DFT results

B₄C (No. 8) by PET-OMat (a learned potential that was trained on PBE), at its own relaxed structure and not DFT's → atomic volume 7.3 Å³/atom
BaF₄Ni (No. 36) by r²SCAN+D4 → atomic volume 14.3 Å³/atom [measured: volume 14.59 Å³/atom (296 K, diffraction)]
GaY (No. 63) by MACE-MPA-0 (a learned potential that was trained on PBE), at its own relaxed structure and not DFT's → formation enthalpy -0.68 eV atom⁻¹ [measured: formation enthalpy -140 kJ/mol (powder, high-temperature direct synthesis calorimetry)]
Fe₃Y (No. 166) by revTPSS → atomic volume 14.5 Å³/atom
hexagonal B₂Re (No. 194) by vdW-DF3-opt2 → atomic volume 9.1 Å³/atom [measured: volume 9.08 Å³/atom (diffraction)]
Ce₃Ga₃Ge₂O₁₀S₃ (No. 190) by PBE0 → atomic volume 15.7 Å³/atom
α-Dy by revTPSS → atomic volume 30.5 Å³/atom [measured: volume 31.52 Å³/atom (diffraction)]
Ba₃ClInS₄ (No. 140), at the r2SCAN+rVV10 geometry by G₀W₀@r²SCAN → computed minimum direct energy gap 4.68 eV
bertrandite (Be₄H₂O₉Si₂) by r²SCAN+rVV10 → formation enthalpy -2.71 eV atom⁻¹
cubic KNbO₃ by optB88-vdW → single-crystal elastic constant C33 399 GPa, single-crystal elastic constant C44 94.6 GPa, single-crystal elastic constant C66 94.6 GPa [measured: C44 90 GPa (cubic, high-temperature cubic phase)]
Ni₃Ta (No. 11) by HSEsol → lattice parameter a 4.459 Å, lattice constant b 5.004 Å, lattice parameter c 8.494 Å, interaxial angle β 100.95 degrees [measured: a = 4.532, b = 5.125, c = 8.632 Å (quoted cell, on the paper's own axes)]
Bi₄Ce₃Pd₃ (No. 220) by PBE → v_L 3.34 km s⁻¹, transverse sound velocity 1.77 km s⁻¹, T_Debye 200 K
BiLaPd (No. 216) by HSE06 → single-crystal elastic constant C33 134 GPa, single-crystal elastic constant C44 33.1 GPa, single-crystal elastic constant C66 33.1 GPa
rock-salt FRb by r²SCANh → computed minimum direct energy gap 7.48 eV [measured: band gap 10.3 eV]
AsCeRh (No. 62) by rVV10 → lattice parameter a 7.654 Å, lattice constant b 4.425 Å, lattice parameter c 7.402 Å [measured: a = 7.535, b = 4.308, c = 7.365 Å (diffraction, on the paper's own axes)]
monoclinic double perovskite NbO₆Sr₂Y by PBE0 (remark: of the electrons alone, at long wavelengths) → index of refraction 1.99, optical birefringence 0.00916
Mn5Si3-type Si₃Y₅ by PBE → formation enthalpy -0.73 eV atom⁻¹
MnSn2 (I4/mcm) by rVV10 → formation enthalpy 0.08 eV atom⁻¹ [measured: formation enthalpy -27.4 kJ/mol (tetragonal, 298 K)]
orthoferrite FeO₃Yb (No. 62) by HSE06+D3 → atomic volume 10.8 Å³/atom [measured: volume 11.01 Å³/atom (diffraction)]
rock-salt CNb (No. 225) by LAK → atomic volume 11.5 Å³/atom [measured: volume 11.16 Å³/atom (diffraction)]
CsCl-type AgMg by PBE+D3 → isotropic shear modulus 33.8 GPa, E (polycrystalline average) 88.1 GPa, Poisson's ratio of a randomly oriented polycrystal 0.304, single-crystal elastic constant C11 94.1 GPa, single-crystal elastic constant C12 65.2 GPa, single-crystal elastic constant C13 65.2 GPa [measured: C11 83.8 GPa (beta', single crystal, 300 K), C12 56.35 GPa (beta', single crystal, 300 K)]
AgGdGe (No. 189) by r²SCAN0 (remark: in its own antiferromagnetic order) → net magnetic moment μ 0.00 μB/atom
AlLa (No. 63) by B3LYP → atomic volume 27.7 Å³/atom
β-Ag₈Se₆Sn by MS2 (remark: it relaxed far from the starting structure) → atomic volume 22.6 Å³/atom [measured: volume 22.80 Å³/atom (diffraction)]